We ran EAM (force field) on L10 iron platinum (P4/mmm) and found that its incompressibility is 214 GPa. Experiment gives FePt (L1_0 tetragonal, P4/mmm) a bulk modulus of 231 GPa (300 K, high-pressure synchrotron powder XRD). We ran PET-MAD-S 1.6 (machine-learned potential) on C5 Hf2 Ta3 (C2/m) and found that its incompressibility is 242 GPa. When Cu2InAlO4 (P-3m1) is calculated with GGA-PBE, the incompressibility is 138 GPa. When Cd1 Pb1 Se1 Te1 (R3m) is calculated with rVV10, the incompressibility is 23 GPa. When LaAlGe (I41md) is calculated with SevenNet-l3i5 (machine-learned potential), the incompressibility is 77 GPa. When ReO3-type tungsten trioxide is calculated with AM05, the incompressibility is 245 GPa. As measured, WO3 (P21/c) has a bulk modulus of 27 GPa. When TaW2N3 (R32) is calculated with PET-OMat-S (machine-learned potential), the incompressibility is 345 GPa. We ran PET-MAD-S 1.6 (machine-learned potential) on Ge1 Ru4 Sn3 (R3) and found that its incompressibility is 140 GPa. We ran PET-OMAD-S (machine-learned potential) on SnNb2CGe2 (I-4m2) and found that its incompressibility is 72 GPa. We ran SevenNet-l3i5 (machine-learned potential) on Zr2MoN3 (Immm) and found that its incompressibility is 257 GPa. When Bi1 Br1 Zn2 (R3m) is calculated with DFT-LDA, the incompressibility is 36 GPa. We ran GGA-PBE on Fe1 Ge1 Ir2 Ni4 (P4/mmm) and found that its incompressibility is 217 GPa.